Calculated properties

Calculations on Na2GeSe3 (Cmc21) with r2SCAN+rVV10 yield a calculated band gap of 2.05 eV. When Na2GeSe3 (P21/c) is measured, the band gap is 2.6 eV (absorption edge in optical transmission).
Calculations on Be6Mg2Te3Se5 (P1) with hybrid DFT (HSE06) yield a calculated band gap of 3.01 eV.
Calculations on AlZnNS (Pca21) with hybrid DFT (HSE06) yield a calculated band gap of 3.78 eV.
Calculations on MgAl3SnN5 (I-4) with hybrid DFT (HSE06) yield a calculated band gap of 3.38 eV.
Calculations on LiSiB (F-43m) (start: HSE06) with GW (G₀W₀@HSE06) yield a calculated band gap of 0.91 eV.
Calculations on Pd3Se (Cmcm) with DFT-PBEsol yield a calculated band gap of 0.00 eV.
With hybrid DFT (HSE06), we obtain for Ga4As2O9 (P2/m) a calculated band gap of 4.29 eV.
Calculations on MoCu2O4 (P4/nbm) with hybrid DFT (HSE06) yield a calculated band gap of 3.29 eV.
Calculations on SrCa6Zn8Os(CO3)16 (R-3) with hybrid DFT (HSE06) yield a calculated band gap of 2.99 eV.
With hybrid DFT (HSE06), we obtain for Mn3In2Cl8 (P63/mmc) a calculated band gap of 3.62 eV.
With hybrid DFT (HSE06), we obtain for ZnCdI4 (P-3m1) a calculated band gap of 1.18 eV.
Calculations on ZnBa2O3 (C2/c) with hybrid DFT (HSE06) yield a calculated band gap of 4.41 eV.
With DFT (r2SCAN), we obtain for trinickel phosphide (I-4) a calculated band gap of 0.00 eV. Experiment gives Ni3P (I-4) a band gap of 0 eV (a metal, no gap).
With DFT (r2SCAN), we obtain for V3Mn5Si16 (I4/mmm) a calculated band gap of 0.00 eV.
With HSE06+D3, we obtain for indium monoiodide (Cmcm) a calculated band gap of 1.30 eV.
With hybrid DFT (HSE06), we obtain for TiAlLaSrO6 (P4mm) a calculated band gap of 3.24 eV.
With hybrid DFT (HSE06), we obtain for Bi3Lu5S12 (Pm) a calculated band gap of 2.63 eV.
Calculations on In27Sc36Li6Cs5Te74 (R3) with r2SCAN+rVV10 yield a calculated band gap of 0.00 eV.
With r2SCAN+rVV10, we obtain for KTe4 (P21/c) a calculated band gap of 0.73 eV.
Calculations on ZnInGaSnAs2P2 (P-421m) with DD-RSH-CAM with spin-orbit coupling yield a calculated band gap of 1.24 eV.
Calculations on Ca3MnN3 (Cmcm) with hybrid DFT (HSE06) yield a calculated band gap of 1.54 eV.
Calculations on Y2Zn2S5 (C2/c) with hybrid DFT (HSE06) yield a calculated band gap of 3.52 eV.
Calculations on Cs2Te (Pnma) with DD-r2SCANH with spin-orbit coupling yield a calculated band gap of 3.42 eV. In the lab, it shows a band gap of 3.3 eV.
With DFT (r2SCAN), we obtain for plumbic oxide (I4/m) a calculated band gap of 0.70 eV. When PbO2 (β, P42/mnm) is measured, the optical gap is 1.7 eV.